Simulation summary

Q: What does DFT-r2SCAN give for GaCuSeTe (I2_12_12_1, orthorhombic) (+2.4% biaxial strain in the (100) plane, other dimensions held)?
A: The lowest optical phonon frequency at Γ (imaginary shown as negative) is 62.17 cm^-1.

Q: What does PET-MAD-S 1.6 (machine-learned potential) give for Al2GeS (I-42d, tetragonal)?
A: The E_form is -0.51 eV per atom.

Task: estimate the DFT-r2SCAN result for WTaS3Te (P3m1, trigonal) (+3% uniaxial strain along [1-100]).
Answer: mean density of states in a window of roughly ±0.2 eV centred on EF 0.430 states/eV per atom

Task: estimate the rVV10 result for CoMnS2 (P-4m2, tetragonal).
Answer: lowest optical phonon frequency at Γ (imaginary shown as negative) 225.8 cm^-1

Q: What does SOGGA give for TaScSr2O6 (P4/mmm, tetragonal)?
A: The elastic stiffness coefficient c33 is 359.8 GPa, the elastic stiffness coefficient c44 is 84.57 GPa, the Poisson's ratio (Voigt–Reuss–Hill average) is 0.248, the polycrystalline longitudinal elastic wave velocity vl is 6.891 km s⁻¹, the polycrystalline transverse sound velocity is 3.987 km s⁻¹ and the θD^el is 558.1 K.

Q: What does PBE0 give for Zn4BeSe2Te3 (Cm, monoclinic)?
A: The calculated minimum direct energy gap is 2.747 eV.

Q: What does PET-OMAD-S (machine-learned potential) give for ordered InAs0.75P0.25 (Pm-3m, cubic)?
A: The E_form is -0.04 eV per atom.

Q: What does MS2 give for Li3Zn (Pm-3m, cubic)?
A: The E_form is -0.04 eV per atom.

Q: What does DFT-r2SCAN give for Be3Zn2MgAs3H3 (R3, rhombohedral) (remark: doubtful: the cell and its end members may not have kept one structure)?
A: The mixing enthalpy with respect to P3m1 MgBeAsH and P3m1 ZnBeAsH is -1.990 meV/atom.

Task: estimate the rev-vdW-DF2 result for AlCuTi2 (Amm2, orthorhombic) (remark: doubtful: it includes the strain energy of another functional's geometry).
Answer: E_form -0.19 eV per atom

Task: estimate the PBEsol+SOC result for ordered In0.25Al0.75As (P3m1, trigonal).
Answer: lowest optical phonon frequency at Γ (imaginary shown as negative) 42.06 cm^-1

Q: What does DFT-r2SCAN give for SnSrLa2O6 (R-3, rhombohedral)?
A: The bulk modulus B is 94 GPa.

Task: estimate the r²SCAN+rVV10 result for YTeH (P-6m2, hexagonal) (-3.6% uniaxial strain along [0001]).
Answer: ΔE vs. the undeformed cell 11.42 meV/atom and stress along the uniaxial loading direction (positive for tension) -5.187 GPa

Q: What does DFT-r2SCAN give for IrWGe (F-43m, cubic)?
A: The density is 14.41 g/cm^3, the ⟨dNN⟩ is 2.560 angstrom, the a is 5.913 angstrom and the average of the 4 shortest interatomic distances from the W site is 2.560 angstrom.

Q: What does PET-OMAD-S (machine-learned potential) give for ordered Mg0.6Zn0.4O (R-3m, rhombohedral) (at 2 GPa)?
A: The Tr(κL)/3 at room temperature is 9.489 W/m·K, the basal-plane (⊥ c) lattice thermal conductivity at room temperature is 11.06 W/m·K, the lattice contribution to the c-axis thermal conductivity at room temperature is 6.353 W/m·K and the mean κ_lat of the monoisotopic crystal at room temperature is 9.753 W/m·K.

Task: estimate the DD-r²SCANH result for ordered Al0.5Ga0.5N (P-4m2, tetragonal) (4 + 4 superlattice).
Answer: calculated band gap 4.35 eV

Q: What does WC give for Zn2GeTe4 (I-42m)?
A: The V/N is 29.5 Å3/atom.

Q: What does DFT-r2SCAN give for PtCuPd4Fe2 (Cmmm, orthorhombic) (at 4 GPa)?
A: The V/N is 13.8 Å3/atom.

Task: estimate the PET-OMat-S (machine-learned potential) result for SnZrYC (P-3m1, trigonal).
Answer: elastic stiffness coefficient c44 56.69 GPa, Poisson's ratio (Voigt–Reuss–Hill average) 0.244, polycrystalline longitudinal elastic wave velocity vl 5.153 km s⁻¹, polycrystalline transverse sound velocity 3.000 km s⁻¹ and θD^el 363.9 K

Task: estimate the DFT-r2SCAN result for Mo4Nb (R-3m, rhombohedral) (on the lattice of VMo4).
Answer: lowest optical phonon frequency at Γ (imaginary shown as negative) 223.5 cm^-1

Task: estimate the GFN1-xTB (tight binding) result for SnSiGe2 (R3m) (-1.5% biaxial strain in the (0001) plane).
Answer: V/N 24.9 Å3/atom

Task: estimate the r²SCAN+D3(BJ) result for Nb2SrBa2O8 (R-3m, rhombohedral) (on the lattice of Ba2SrV2O8).
Answer: one-third of the trace of the high-frequency dielectric tensor 3.729, n∞ (orientational average) 1.931 and birefringence (ne − no) 0.044

Q: What does DFT-r2SCAN give for Zr3C2N (I4/mmm, tetragonal)?
A: The electron-phonon resistivity at 300 K is 15.6 micro-ohm cm.

Task: estimate the MACE-MPA-0 (machine-learned potential) result for θ-MnN (I4/mmm, tetragonal) (-3% uniaxial strain along [110]) (remark: doubtful).
Answer: V/N 8.9 Å3/atom

Task: estimate the r²SCAN+rVV10 result for Sn3Ge2Pb7 (Cm, monoclinic) (remark: doubtful: it includes the strain energy of another functional's geometry).
Answer: E_form 0.22 eV per atom

Task: estimate the r²SCAN+D3(BJ) result for AuBrCl (P2_1/m, monoclinic).
Answer: lowest optical phonon frequency at Γ (imaginary shown as negative) 16.13 cm^-1

Q: What does SCAN give for cubic antiperovskite Sr3NSb?
A: The calculated band gap is 0.52 eV.
In experiments on it, the band gap is 1.15 eV (powder, diffuse reflectance).

Q: What does DFT-r2SCAN give for TlNO3 (R3m, rhombohedral) (remark: doubtful: it relaxed to a cell whose proportions differ from the given one's by over 8%)?
A: The E_form is -0.59 eV per atom.
As measured, TlNO3 (Pnma) has a formation enthalpy of -243.93 kJ/mol (298 K).

Task: estimate the PET-MAD-S 1.6 (machine-learned potential) result for SnPbY2O6 (R-3, rhombohedral).
Answer: lowest optical phonon frequency at Γ (imaginary shown as negative) 71.27 cm^-1, Tr(κL)/3 at room temperature 3.050 W/m·K, basal-plane (⊥ c) lattice thermal conductivity at room temperature 3.027 W/m·K, lattice contribution to the c-axis thermal conductivity at room temperature 3.096 W/m·K and mean κ_lat of the monoisotopic crystal at room temperature 3.054 W/m·K

Task: estimate the MS2 result for ZnBeS2 (R3m, rhombohedral) (-0.8% biaxial strain in the (0001) plane).
Answer: V/N 16.6 Å3/atom

Task: estimate the DFT-PBEsol result for InGa2AsSb2 (Imm2, orthorhombic) (+1.5% uniaxial strain along [001]).
Answer: V/N 28.6 Å3/atom

Q: What does HSE06+D3(BJ) give for PoCl (C2/m, monoclinic) (+2.25% biaxial strain in the (001) plane) (remark: without LO-TO splitting)?
A: The ω_max(Γ) is 264 cm^-1.